Calculated properties

Compound & Symmetry & System & Functional & Remark & Result & experimental value \\
\hline
CdMgSSe4TeZn4 & P1, triclinic & - & B1WC & doubtful: it includes the strain energy of another functional's geometry & mixing energy relative to Mg2Zn4Se4STe and Cd2Zn4Se4STe in the P1 structure 3.284 meV atom⁻¹ & - \\
HfO3Sn & R3m, rhombohedral & -1.5% (0001) biaxial strain & LAK & - & computed smallest direct gap 3.323 eV & - \\
stannite copper cadmium germanium selenide & - & - & r2SCAN & - & formation energy -0.42 eV/atom & - \\
CHfN2V2 & I4mm, tetragonal & - & MACE-MPA-0 (machine-learned potential) & - & cell volume per atom 10.1 Å^3/atom & - \\
GeSn3Zr8 & P422, tetragonal & - & PET-OMat-S (machine-learned potential) & - & formation energy -0.51 eV/atom & - \\
Zr8AlIn & P4/m & - & LDA & - & density of states within about 0.4 eV of the Fermi energy 1.109 states/eV per atom & - \\
HfTi2C2N & P3m1 & - & SCAN & - & formation energy -1.39 eV/atom & - \\
GeSi2 & I4_1/amd, tetragonal & -1% uniaxial strain parallel to [100] & GFN1-xTB (tight binding) & doubtful: the gap is so narrow that the bands may be crossed or inverted & computed smallest direct gap 0.138 eV & - \\
C3NbSiW & P3m1, trigonal & +1.6% (10-10) biaxial strain & LDA & - & cell volume per atom 12.2 Å^3/atom & - \\
As2PdPt2 & R-3m, rhombohedral & - & r2SCAN & without LO-TO splitting & maximum zone-center phonon frequency (no LO-TO splitting) 208 cm-1 & - \\
CsMgCl3 (cesium magnesium chloride) & Pm-3m, cubic & keeping the CsCdCl3 lattice & GW (G0W0@HSE06) & - & computed smallest direct gap 7.100 eV & unstrained CsMgCl3 (P63/mmc): band gap 8.5 eV \\
Cd2Hg2ZnSTe4 & Cm & - & r2SCAN & - & electron band mass 0.05 m₀ & - \\
ScTi5W2Zn4 & I4/mmm, tetragonal & - & r2SCAN & doubtful: the cell and its end members may not have kept one structure & mixing energy relative to Ti3WZn2 and Sc3WZn2 in the P4/mmm structure -39.34 meV atom⁻¹ & - \\
MgZnTe2 & I-42d & +1% biaxial strain in the (110) plane & PET-OMAD-S (machine-learned potential) & without LO-TO splitting & maximum zone-center phonon frequency (no LO-TO splitting) 251 cm-1 & - \\
S2Se2WZr & P3m1, trigonal & -0.8% (0001) biaxial strain & BEEF-vdW & - & cell volume per atom 22.9 Å^3/atom & - \\
AgAuSn2 & P4/mmm, tetragonal & keeping the AgInSn2 lattice & SCAN+rVV10 & doubtful: it relaxed to a cell whose proportions differ from the given one's by over 8% & density of states within about 0.2 eV of the Fermi energy 0.344 states/eV per atom; average v_F 9.757 10⁵ m/s & - \\
Co3PtSi8 & Pm-3m & - & HSE06 & - & density of states within about 0.4 eV of the Fermi energy 0.238 states/eV per atom; shear modulus (VRH average) 45.04 GPa; Young's modulus (Voigt–Reuss–Hill average) 125.6 GPa; highest Γ-point phonon frequency of the simulation cell 464.9 cm-1; VRH Poisson's ratio 0.395; polycrystalline P-wave velocity 6.422 km s⁻¹ & - \\
O4SeTe & Ima2, orthorhombic & - & r2SCAN+D4 & - & formation energy -0.94 eV/atom & - \\
F6GaLa & R-3, rhombohedral & - & SevenNet-l3i5 (machine-learned potential) & doubtful & bulk modulus K 84 GPa & - \\
In2GaAlN4 & R3m & - & WC & - & computed smallest direct gap 0.601 eV & - \\
Ba4C2CuLiO10 & I-42m, tetragonal & -0.75% uniaxial strain parallel to [100] & PET-OMAD-S+D3(BJ) (machine-learned potential) & without LO-TO splitting & maximum zone-center phonon frequency (no LO-TO splitting) 1435 cm-1 & - \\
CuHfSc2 & P4/mmm, tetragonal & - & WC & - & density of states within about 0.2 eV of the Fermi energy 1.017 states/eV per atom; average v_F 2.803 10⁵ m/s & - \\
Al2As3Na6P & Cm, monoclinic & - & PET-OMAD-S+D3(BJ) (machine-learned potential) & doubtful: it relaxed to a cell whose proportions differ from the given one's by over 8% & cell volume per atom 21.4 Å^3/atom & - \\
Ge6Ta2W & C222, orthorhombic & - & r2SCAN+rVV10 & - & formation energy -0.08 eV/atom & - \\